Calculated properties

Compound, Symmetry, System, Theory, Calculated smallest direct gap [eV], lab value
ordered In₀.₅Al₀.₅N, "P-6m2, No. 187", -, GW (G0W0@PBE), 2.444, "In0.5Al0.5N (alloy, wurtzite, P63mc): optical gap 2.56 eV (film, sputtered on sapphire, degenerate n-type 10^20-10^21 cm-3, Burstein-Moss shifted)"
Ga₂InYO₆, "Cm, No. 8", -, HSE06@PBE, 3.480, -
InGa3P4, Cm, +2.4% biaxial strain in the (100) plane, HSE06@PBE, 1.568, -
VNbTa₂O₁₀, "Pm, No. 6", -, hybrid DFT (HSE06), 3.121, -
high tridymite (silica), -, -, DFT (LDA), 5.353, "SiO2 (P42/mnm): optical gap 8.75 eV (single crystal, 290 K, optical absorption threshold)"
GaBP₂, "P-4m2, No. 115", -, GW (G0W0@PBEsol), 1.416, -
InGa3S4, P3m1, -, DFT (r2SCAN), 1.727, -
BaTiO3, Amm2, -, GW (G0W0@PBEsol), 4.556, "BaTiO3 (tetragonal, P4mm): smallest direct gap 3.05 eV (single crystal, 298 K, from k^2 extrapolation, optical absorption edge)"
t-zirconia, -, +1% strain applied along the [110] axis, PBE0, 6.501, "ZrO2 (tetragonal, P42/nmc): smallest direct gap 5.87 eV (film, nanostructure, 5 nm layers in Al2O3 nanolaminate, Al2O3 absorption subtracted, optical transmission and reflection)"
ZnTe, F-43m, +0.5% biaxial strain in the (001) plane, HSE06@PBE, 1.849, unstrained ZnTe (F-43m): band gap 2.26 eV (298 K)
Al₃PAsSb, "Cm, No. 8", -, HSE06@PBE, 1.474, -
ScAlN2, P4/mmm, -, DFT (LDA), 0.494, -
cubic strontium titanate, "Pm-3m, No. 221", +2.4% strain applied along the [111] axis, GW (G0W0@LDA), 3.691, "unstrained SrTiO3 (cubic perovskite, Pm-3m): smallest direct gap 3.75 eV"
Cu3AsS4, Pmn21, -0.8% biaxial strain in the (001) plane, PBEsol0, 1.760, unstrained Cu3AsS4 (Pmn21): smallest direct gap 1.44 eV (optical and photocurrent spectra)
B₂NP, "P3m1, No. 156", -, HSEsol, 1.803, -
geikielite (MgTiO3), R-3, at 10 GPa, PBE+D2, 3.765, "MgTiO3 (geikielite, R-3) at ambient pressure: band gap 3.7 eV"